Calculated properties

AcHO2 in P2_1/m, (010)-oriented surface, 12.2 Å thin film by DFT (PBEsol) -> calculated minimum direct band gap 2.915 eV
CsAuTe in Pmma by HSE03+SOC -> calculated minimum direct band gap 1.605 eV
low-temperature orthorhombic NaCN in Pmmn, (001)-oriented surface, 14.6 Å thin film by DFT (PBEsol) -> calculated minimum direct band gap 4.208 eV
ordered Ge0.8Si0.2 in I4_1/amd, (001)-oriented surface, 14.0-Å-thick slab passivated with hydrogen by HISS -> calculated minimum direct band gap 1.834 eV; vs measured: Ge0.8Si0.2 (hexagonal (lonsdaleite, 2H) random alloy, P63/mmc): band gap 0.57 eV (nanostructure, 4 K, photoluminescence)
Ga2SnI6 in R3, sheet, 1 layer by GLLB-SC -> calculated minimum direct band gap 3.628 eV
TeP2O6F2 in P-3, nanosheet, 2 layers thick by N12-SX -> calculated minimum direct band gap 5.492 eV
NaAgF2 in C2/m by HSEsol -> calculated minimum direct band gap 4.987 eV
Sc2Te3 in P2_1/m, (010)-oriented surface, 8.1 Å thin film by HSE06 hybrid DFT -> calculated minimum direct band gap 1.786 eV
Ga3Al2N2P3 in Cm, (010) surface, 7.1 Å film by HISS -> calculated minimum direct band gap 2.880 eV
ordered Mg0.5Hg0.5S in Pna2_1 by HSE06 hybrid DFT -> calculated minimum direct band gap 2.364 eV
TlHfS2F in P2_1/m, (010)-oriented surface, 12.7 Å thin film by HSE06 hybrid DFT -> calculated minimum direct band gap 2.213 eV
RbSrCl3 in Pnma by DFT (PBEsol) -> calculated minimum direct band gap 5.307 eV
KBiSTe in R3m, (11-20)-oriented surface, 8.6 Å thin film by HSE12 -> calculated minimum direct band gap 2.640 eV
ordered LiBr0.5I0.5 in Cm, (010)-oriented surface, 4.3 Å thin film by GW (G₀W₀@PBE) (remark: doubtful) -> calculated minimum direct band gap 8.012 eV
BaHOBr in Pnma, (010)-oriented surface, 6.5 Å thin film by HSEsol+SOC -> calculated minimum direct band gap 5.265 eV
Cs2ThI6 in P-3m1, (0001)-oriented surface, 13.7 Å thin film by HSE06 hybrid DFT -> calculated minimum direct band gap 4.191 eV
ordered GeS0.25Se0.75 in Cmc2_1, nanosheet, 1-layer by rev-vdW-DF2 -> calculated minimum direct band gap 1.253 eV
FrAlPo2 in C2/c by HSE06 hybrid DFT -> calculated minimum direct band gap 2.191 eV
LiAlH4 in I41/a, (001) surface, 13.0 Å film by HSE06 hybrid DFT -> calculated minimum direct band gap 5.337 eV
LuScO3 in P6_3/mmc by HSE06 hybrid DFT -> calculated minimum direct band gap 4.827 eV
Ba2CN2Br2 in C2/m, (010) surface, 6.9 Å film by HSEsol -> calculated minimum direct band gap 3.900 eV
ordered CdS0.25Se0.5Te0.25 in I-42m by HSE06 hybrid DFT -> calculated minimum direct band gap 1.509 eV
Mg4ZnSe5 in R3m, (11-20) surface, 4.1 Å film by HSE06 hybrid DFT -> calculated minimum direct band gap 3.733 eV
BaTeSe2 in C2/c, (001) surface, 14.4 Å film by MGGAC -> calculated minimum direct band gap 1.226 eV
Sb6SSe3Te5 in Cm, nanosheet, 2 layers thick by HISS -> calculated minimum direct band gap 0.853 eV
NaAsS2 in C2/c, (100)-oriented surface, 13.2 Å thin film by DFT (PBEsol) -> calculated minimum direct band gap 1.307 eV; vs measured: bulk NaAsS2 (P21/c): band gap 2.23 eV
ordered Cd0.6Hg0.4S0.8Te0.2 in Imm2, (100)-oriented surface, 8.5 Å thin film by r2SCAN meta-GGA -> calculated minimum direct band gap 1.111 eV
LaTaO4 in I4_1/a, (001)-oriented surface, 11.5 Å thin film by HSE06 hybrid DFT -> calculated minimum direct band gap 5.916 eV
Na2PtI6 in R-3, nanosheet, 1-layer by r2SCAN+D3(BJ) -> calculated minimum direct band gap 1.724 eV
InB2P2As in P3m1, (11-20)-oriented surface, 5.2 Å thin film by r2SCAN+SOC -> calculated minimum direct band gap 0.344 eV
CsTl4I5 in Immm, (010) surface, 10.6 Å film by HSE06 hybrid DFT -> calculated minimum direct band gap 3.422 eV
Sr2CaBN3 in P4/mmm, (110)-oriented surface, 13.0 Å thin film by DFT-LDA -> calculated minimum direct band gap 0.933 eV